Simulation summary

Formula & Symmetry & Method & Result & observed \\
\hline
Ti$_2$PdBi & P$\bar{3}$m1, #164 & r2SCAN+rVV10 & largest spin moment within a sphere 0.82 μB & - \\
Cs$_2$NiCrSe$_4$ & C2/c, #15 & r2SCAN+rVV10 & largest spin moment within a sphere 1.81 μB & - \\
GaCm$_3$Br$_3$ & Pm$\bar{3}$m, #221 & r2SCAN+rVV10 & largest spin moment within a sphere 6.83 μB & - \\
VPd$_9$Al$_2$ & P4/mmm, #123 & r2SCAN meta-GGA & largest spin moment within a sphere 1.33 μB & - \\
Bi$_4$FeS$_7$ & C2/m, #12 & r2SCAN meta-GGA & largest spin moment within a sphere 3.38 μB & ordered moment = 4.39 μB (monoclinic C2/m, for Fe, 6 K, neutron powder diffraction) \\
Ir1 O6 Sr2 Zn1 & I4/m, tetragonal & r2SCAN meta-GGA & largest spin moment within a sphere 1.14 μB & - \\
OsCl4 & Cmmm & r2SCAN+rVV10 & largest spin moment within a sphere 1.05 μB & - \\
Ni$_2$PdO$_4$ & Cmmm, #65 & r2SCAN+U & largest spin moment within a sphere 1.68 μB; mean spin splitting in the top 1 eV of filled states 0.092 eV; mean spin splitting in the bottom 1 eV of empty states 0.005 eV; best other order less best altermagnet 0.5 meV per magnetic atom & - \\
Zr$_4$Mn$_4$Si$_7$ & I4/mmm, #139 & r2SCAN meta-GGA & largest spin moment within a sphere 2.16 μB; best other order less best altermagnet -97 meV per magnetic atom & - \\
Br6 I1 Np1 & C2/m, monoclinic & r2SCAN+rVV10 & largest spin moment within a sphere 2.35 μB & - \\
VCrCo & P4/nmm & r2SCAN meta-GGA & largest spin moment within a sphere 1.88 μB & - \\
VCrGaC & P$\bar{6}$m2, #187 & r2SCAN meta-GGA & largest spin moment within a sphere 1.54 μB; best other order less best altermagnet -125 meV per magnetic atom & - \\
scheelite RbRuO$_4$ & - & r2SCAN meta-GGA & largest spin moment within a sphere 0.37 μB & - \\
orthorhombic SrCuO$_2$ & - & r2SCAN meta-GGA & largest spin moment within a sphere 0.50 μB & - \\
Mg$_2$Fe$_3$Sb & R$\bar{3}$m, #166 & r2SCAN meta-GGA & largest spin moment within a sphere 2.69 μB & - \\
Sr$_3$Fe$_2$OsO$_9$ & P$\bar{3}$m1, #164 & r2SCAN+U & largest spin moment within a sphere 3.84 μB & - \\
AgPt$_2$O$_6$ & P$\bar{3}$1m, #162 & r2SCAN meta-GGA & largest spin moment within a sphere 0.22 μB & - \\
KTlAgBr$_6$ & C2, #5 & r2SCAN+rVV10 & largest spin moment within a sphere 0.31 μB & - \\
Fr2UTe3O12 & R-3m & r2SCAN meta-GGA & largest spin moment within a sphere 0.95 μB & - \\
BaNiF5 & Immm & r2SCAN+U & largest spin moment within a sphere 0.91 μB & - \\
SrLa$_3$Cu$_4$O$_{10}$ & Pm, #6 & r2SCAN meta-GGA & largest spin moment within a sphere 0.43 μB & - \\
SnV$_3$S$_6$ & P6$_3$/mcm, #193 & r2SCAN meta-GGA & largest spin moment within a sphere 1.09 μB; best other order less best altermagnet -11 meV per magnetic atom & - \\
KCmTe$_2$ & R$\bar{3}$m, #166 & r2SCAN+rVV10 & largest spin moment within a sphere 6.85 μB & - \\
CuMn3Sn2S8 & R3m & r2SCAN meta-GGA & largest spin moment within a sphere 4.06 μB & - \\
CuPt$_3$O$_8$ & R$\bar{3}$m, #166 & r2SCAN+U+rVV10 & largest spin moment within a sphere 0.86 μB & - \\
Ce$_5$AmN$_6$ & C2/m, #12 & r2SCAN meta-GGA & largest spin moment within a sphere 5.81 μB & - \\
ordered Y$_2$Mg$_{0.5}$Zn$_{0.5}$ & P4/mmm, #123 & r2SCAN meta-GGA & largest spin moment within a sphere 0.30 μB & - \\
Ti$_5$VSe$_{10}$ & P$\bar{1}$, #2 & r2SCAN meta-GGA & largest spin moment within a sphere 2.21 μB & - \\
CaLaMg & I4mm, #107 & r2SCAN meta-GGA & largest spin moment within a sphere 0.20 μB & - \\
Ti$_6$InGa$_2$ & P4$_2$/mnm, #136 & r2SCAN meta-GGA & largest spin moment within a sphere 0.83 μB; best other order less best altermagnet -9.8 meV per magnetic atom & - \\
Ti$_2$CrGa & P4/mmm, #123 & r2SCAN meta-GGA & largest spin moment within a sphere 1.10 μB & - \\
CaFe$_2$O(BO$_3$)$_2$ & R32, #155 & r2SCAN+U & largest spin moment within a sphere 3.68 μB; best other order less best altermagnet -3.2 meV per magnetic atom & - \\